{"formula": "Cs2Sn2BrCl5", "sg": "Cm", "xc": "DFT-PBEsol", "remark": "without LO-TO splitting", "top zone-centre optical mode [cm⁻¹]": 247}
{"formula": "RbCdClBr2", "sg": "P21/m, No. 11", "case": "biaxially strained by +0.75% in the (001) plane", "xc": "DFT-HSE06", "theoretical minimum direct band gap [eV]": 4.302}
{"formula": "AgCuBr6", "sg": "P312, No. 149", "xc": "mTASK", "density of states within about 0.2 eV of the Fermi energy [states/eV per atom]": 1.061}
{"formula": "MgTe", "sg": "R3m, No. 160", "xc": "PET-OMAD-S (machine-learned potential)", "mean atomic volume [A^3/atom]": 33.3, "observed": "MgTe (P63mc): volume = 33.00 Å³/atom (diffraction)"}
{"formula": "SnSiGe2", "sg": "R3m", "case": "-3% biaxial strain in the (0001) plane", "xc": "GAM", "mean atomic volume [A^3/atom]": 25.3}
{"formula": "Y2H2SeS3", "sg": "Pm, No. 6", "xc": "MACE-MPA-0+D3(BJ) (machine-learned potential)", "bulk modulus [GPa]": 29}
{"formula": "ordered In0.8Al0.2P0.2As0.8", "sg": "Imm2, No. 44", "case": "at 4.5 GPa", "xc": "DFT-HSE06", "lowest q = 0 optical phonon frequency ν_opt (minus sign if imaginary) [cm⁻¹]": 44.66}
{"formula": "BaMg6Al2", "sg": "P4/mmm, No. 123", "xc": "DFT-PBEsol", "enthalpy of formation [eV per atom]": -0.08}
{"formula": "Pb2SiGe3", "sg": "Cm", "case": "at 2 GPa", "xc": "PET-OMat-S (machine-learned potential)", "lowest q = 0 optical phonon frequency ν_opt (minus sign if imaginary) [cm⁻¹]": 32.24}
{"formula": "Co4AlIn2Ge", "sg": "Pmmm, No. 47", "case": "biaxially strained by +4.5% in the (001) plane", "xc": "DFT (LDA)", "theoretical band-gap energy [eV]": 0.00}
{"formula": "LiSc2NbO6", "sg": "R3, No. 146", "case": "biaxially strained by +3% in the (0001) plane", "xc": "PBEsol0+SOC", "mean atomic volume [A^3/atom]": 11.7}
{"formula": "ordered In0.6Ga0.4P", "sg": "Imm2, No. 44", "xc": "DFT-PBEsol", "remark": "without LO-TO splitting", "top zone-centre optical mode [cm⁻¹]": 362}
{"formula": "V2GaC", "sg": "R3m", "xc": "OFR2", "density of states within about 0.2 eV of the Fermi energy [states/eV per atom]": 0.542, "mean Fermi velocity ⟨vF⟩ [10⁵ m/s]": 3.150}
{"formula": "InGeSb2", "sg": "R-3m, No. 166", "xc": "BEEF-vdW", "density of states within about 0.2 eV of the Fermi energy [states/eV per atom]": 0.568, "mean Fermi velocity ⟨vF⟩ [10⁵ m/s]": 9.190}
{"formula": "Cs2RbCl3", "sg": "P-3m1, No. 164", "xc": "DFT-HSE06", "density [g/cm^3]": 3.072, "mean nearest-neighbour distance [angstrom]": 3.434, "cell length a [angstrom]": 4.880, "c-axis lattice parameter [angstrom]": 11.99, "avg. NN distance at the Cl site (6 neighbors) [angstrom]": 3.456}
{"formula": "ZnBiS2Cl", "sg": "C2/m, No. 12", "xc": "DFT-PBEsol", "enthalpy of formation [eV per atom]": -0.69}
{"formula": "Mg3CdSTe3", "sg": "R3m", "xc": "PET-OMat-S (machine-learned potential)", "C44 [GPa]": 10.97, "VRH Poisson's ratio": 0.343, "polycrystalline longitudinal sound velocity [km s⁻¹]": 3.711, "transverse wave speed cT in a polycrystalline solid [km s⁻¹]": 1.815, "θD^el [K]": 191.5}
{"formula": "Ta2Pb", "sg": "Cmcm, No. 63", "xc": "DFT-HSE06", "θD^el [K]": 269.9}
{"formula": "antiperovskite La3AlC", "xc": "DFT-HSE06", "density of states within about 0.4 eV of the Fermi energy [states/eV per atom]": 0.502}
{"formula": "MoRh2", "sg": "Cmcm, No. 63", "xc": "r²SCAN+rVV10", "enthalpy of formation [eV per atom]": -0.25}
{"formula": "beta-Ga2O3", "case": "biaxially strained by +2% in the (001) plane", "xc": "GFN1-xTB (tight binding)", "elastic strain energy [meV/atom]": 6.924, "average in-plane stress (σxx + σyy)/2 (tensile > 0) [GPa]": 4.793}
{"formula": "Na2MgZrS4", "sg": "P2/m, No. 10", "case": "in the Na2MgZrSe4 lattice", "xc": "WC", "theoretical minimum direct band gap [eV]": 1.316}
{"formula": "Nb2O5", "sg": "Fdd2, No. 43", "xc": "sX-LDA", "theoretical minimum direct band gap [eV]": 5.377, "observed": "Nb2O5 (orthorhombic T-phase, Pbam): band gap = 3.42 eV (powder, UV-vis spectroscopy)"}
{"formula": "LaYO3", "sg": "R-3, No. 148", "xc": "DFT-PBEsol", "total (electronic + ionic) dielectric constant": 19.1, "observed": "LaYO3 (Pnma): static permittivity = 29 (film, La2O3 and Y2O3 combined 1:1)"}